Computed values

Formula; Symmetry; System; Functional; Remark; net magnetic moment μ [Bohr magnetons per atom]; experiment
HfMn₃Ga₈; P3m1; 1.5 GPa; TM; -; 0.87; -
Pd₃Ni₁₃; P6̄m2; 5 GPa; PBEsol; -; 0.56; -
Mn₇Pd₉; I4/mmm; -; PBEsol; -; 0.26; -
U3O8; P-31m; +3.6% shear strain between [1-100] and [11-20]; HSE06; -; 0.18; -
Hf₂TaV₃C₄; P3̄m1; -; mBEEF; -; 0.28; -
Ba₂ReNiO₆; Fm3̄m; -; PBEsol; -; 0.21; saturation moment per atom = 0.1 μB
Ca2AlCrF10; P-1; at 3 GPa; HSE06; -; 0.21; -
TaRuCoGa; F4̄3m; +1% isotropic strain within the (111) plane; PBEsol+SOC; -; 0.24; -
cubic Mn₃Ga; Fm3̄m; +1% isotropic strain within the (111) plane; r2SCAN-L; -; 0.00; Mn3Ga (cubic D0_3, Fm-3m): saturation moment per atom = 0.133 μB (film, 300 K, on V-buffered MgO, possible atomic disorder)
SrOsFeO6; P-31m; -; PBEsol; not the ground state; 0.30; -
TlRuCrO₆; P3̄1c; -; r2SCAN; -; 0.54; -
FeCo₁₀Ni; Pmm2; -; HSEsol; -; 1.83; -